DFT results

Calculations on NpNi2Ge2 (I4/mmm) with rVV10 (remark: not the ground state) yield a formation energy of -0.39 eV per atom.
With PET-OMat-S (machine-learned potential), we obtain for Cr₂GeSiV₁₂ (Fm3̄) a formation energy of -0.21 eV per atom.
With DFT-HSE06, we obtain for BaO₈S₂Zn (P3̄) a formation energy of -2.00 eV per atom.
Calculations on CaO₃Zr (I4/mcm) with DFT-HSE06 yield a formation energy of -3.41 eV per atom. Measurements on CaO3Zr (Pnma) find a formation enthalpy of -1767 kJ/mol, or -3.662 eV/atom (298 K, Kubaschewski's thermochemical tables).